First-principles data

Within DFT-r2SCAN, Be4CdS2Se3 in Imm2, #44 (+1.5% uniaxial strain along [010]) is found to have a strain energy of 1.498 meV atom⁻¹ and an axial stress under uniaxial loading (tensile positive) of 1.759 GPa. Mo2PtNbSe8 in Pmm2, #25 was studied in r2SCAN+D3(BJ), where its frequency of the lowest Γ-point optical mode (negative values denote imaginary frequencies) equals 23.77 1/cm. SnCu3 in P63/mmc, #194 (+2% biaxial strain in the (0001) plane, other dimensions held) was studied in DFT-r2SCAN, where its frequency of the lowest Γ-point optical mode (negative values denote imaginary frequencies) equals 79.19 1/cm. Within DFT-PBEsol, In2ZnO4 in Cmcm, #63 is found to have a volume of 11.7 Å3/atom. Within PBE0, alpha-V2O5 in Pmmn, #59 (+0.5% biaxial strain in the (001) plane) is found to have a computed E_g^dir of 4.465 eV. As measured, unstrained V2O5 (Pmmn) has a smallest direct gap of 2.3 eV (powder, diffuse reflectance). Within rVV10, TiClI3 in P63mc, #186 is found to have a volume of 39.7 Å3/atom. ordered Zn0.5Hg0.5Te in P3m1, #156 (-1.5% biaxial strain in the (11-20) plane) was studied in Stillinger-Weber (force field), where its frequency of the lowest Γ-point optical mode (negative values denote imaginary frequencies) equals 29.18 1/cm. Within r2SCAN0, α-B (+2.25% uniaxial strain along [11-20], other dimensions held) is found to have a computed energy band gap of 2.92 eV. Experimentally, unstrained B (phase not stated) has a band gap of 1.6 eV (298 K, indirect). Within DFT-HSE06, CdCu4Sc in F-43m, #216 (-1.2% biaxial strain in the (110) plane) is found to have a density of states within about 0.2 eV of the Fermi energy of 0.382 states/eV per atom, a strain energy of 2.843 meV atom⁻¹ and an average in-plane normal stress (+ tensile, − compressive) of -2.597 GPa. Within DFT-PBEsol, Ga2Pd4YCa in P-6m2, #187 is found to have a bulk resistivity at room temperature of 15.1 micro-ohm cm. Within DFT-PBEsol, Mo2HfC2N in P3m1, #156 is found to have a computed energy band gap of 0.00 eV. BiTeF in P63mc was studied in HSEsol, where its computed E_g^dir equals 1.908 eV. LuAlBr6 in C2 was studied in HSE06+D3, where its maximum phonon frequency at Γ (simulation cell) equals 303.5 1/cm. H2InI2Br3 in P1, #1 was studied in PBEsol+D3(BJ), where its enthalpy of formation equals -0.78 eV atom⁻¹. Within DFT-r2SCAN, B-Ta2O5 is found to have a static relative permittivity of 32.1. Experimentally, Ta2O5 (phase not stated) has a static permittivity of 25 (298 K, approximate). Within DFT-r2SCAN, Sn4PbSe5 in R-3m, #166 is found to have a frequency of the lowest Γ-point optical mode (negative values denote imaginary frequencies) of -45.52 1/cm.